Computed values

According to r2SCAN, In2Ga2P3As (space group R3m) has a me* of 0.08 m₀.
According to PBEsol, ordered Si₂.₅Ge₀.₅N₄ (space group Cc) (+2% biaxial strain in the (001) plane) has a me* of 0.48 m₀.
According to PBE+D3(BJ), ordered Cs₀.₅Rb₀.₅Cl (space group P4/mmm) has a calculated minimum vertical band gap of 4.903 eV.
According to r²SCAN+rVV10, As4SeS (space group P-3m1) has a density of states N(E) averaged over approximately EF ± 0.4 eV of 0.338 states/eV per atom.
At the rev-vdW-DF2 level, ordered HfS₁.₅Se₀.₅ (space group P3m1) (-1.5% biaxial strain in the (0001) plane) shows a calculated minimum vertical band gap of 1.268 eV.
At the PBEsol level, HfTi2SiO8 (space group Pmmm) (at 7.5 GPa) shows a harmonic average of the effective mass of holes over crystal directions of 2.160 m₀.
According to LDA, AlIn₆P₇ (space group I4̄m2) has a harmonic average of the effective mass of holes over crystal directions of 0.159 m₀.
According to GLLB-SC, Al₄GaInSb₆ (space group P3m1) has a me* of 0.08 m₀.
At the revPBE level, bcc Fe (space group Im3̄m) shows a ΘD (elastic) of 443.0 K. As measured, it has a Debye temperature of 470.2 K (calorimetric, low-temperature heat capacity).
According to WC, a freestanding sheet of H₃OCl has an EA of 0.33 eV.
At the rev-vdW-DF2 level, GeBi3SbS7 (space group P3m1) (-1% biaxial strain in the (0001) plane) shows a lattice parameter a of 3.934 Å, a length of lattice vector c of 21.85 Å, a theoretical density of 5.928 g/cm³, an avg. NN distance rNN of 2.739 Å, a shortest Sb–neighbor distance in the first coordination shell of 2.681 Å and a maximum distance from Sb to its first-shell neighbors of 2.910 Å.
According to SevenNet-l3i5 (machine-learned potential), 6H-SiC (space group P63mc) has a mean atomic volume of 10.5 Å^3/atom. Measurements on SiC (P63mc) find a volume of 10.36 Å³/atom (6-layer polytype, diffraction).
According to PET-OMAD-S (machine-learned potential), CsCl-type LaZn (space group Pm-3m) (-3% biaxial strain in the (111) plane, other dimensions held) has a lowest optical-branch frequency at the BZ center (negative for an imaginary mode) of 124.0 cm^-1.
At the PBE0 level, ZnGaInO₄ (space group R3m) (-4.5% uniaxial strain along [0001], other dimensions held) shows a calculated minimum vertical band gap of 4.154 eV. Experiment gives unstrained ZnGaInO4 (R-3m) a band gap of 3.27 eV (powder, optical gap).
At the PBE level, HgMn₂Ge (space group Pmmm) shows a lattice parameter a of 2.885 Å, a lattice parameter b of 3.417 Å, a length of lattice vector c of 6.413 Å, a theoretical density of 10.06 g/cm³ and an avg. NN distance rNN of 2.680 Å.
At the PBEsol level, AuScSi (space group P6̄m2) (-1.5% biaxial strain in the (0001) plane, other dimensions held) shows an E_strained − E_unstrained of 9.598 meV/atom and an average in-plane stress (tensile positive) of -6.076 GPa.
According to PBE+U, Cr₂MgSi₂O₈ (space group P3̄c1) has a largest atomic spin magnetic moment of 2.890 μ_B.
According to LDA, ordered Zr₀.₅Ti₀.₅O₂ (space group Cm) (-0.8% uniaxial strain along [010]) (remark: doubtful) has a harmonic average of the effective mass of holes over crystal directions of 4.517 m₀.
At the LDA level, LaYFe2O6 (space group P4/mmm) shows a density of states N(E) averaged over approximately EF ± 0.2 eV of 0.465 states/eV per atom, a spin polarisation of the electronic states near the Fermi level of -53.77 % and a largest atomic spin magnetic moment of 2.729 μ_B.
At the PBE+D3(BJ) level, ordered InTe₀.₅Se₀.₅ (space group R3m) (remark: without LO-TO splitting) shows a top zone-centre optical mode of 209 cm^-1.
At the LDA level, Sb (space group Pm-3m) shows a ⟨vF⟩ of 16.16 10⁵ m/s, a Voigt–Reuss–Hill shear modulus of 27.01 GPa, a Young's modulus (Voigt–Reuss–Hill average) of 71.13 GPa, an elastic constant C11 of 160.1 GPa, an elastic constant C12 of 16.97 GPa and an elastic constant C44 of 12.11 GPa. Experimentally, Sb (R-3m) has a Young's modulus of 77.9 GPa (as-cast). Experimentally, Sb (trigonal, R-3m) has a shear modulus of 20 GPa.
At the PBEsol level, SnSi₅C₆ (space group P3m1) (+0.75% biaxial strain in the (10-10) plane) shows a mean atomic volume of 11.4 Å^3/atom.
According to GFN1-xTB (tight binding), a sheet of WS2 (-0.5% uniaxial strain along a shortest lattice vector) has a lowest optical-branch frequency at the BZ center (negative for an imaginary mode) of 308.3 cm^-1.
According to PBEsol, Na₂KSbI₆ (space group P4/m) has a ΔHf of -0.97 eV per atom.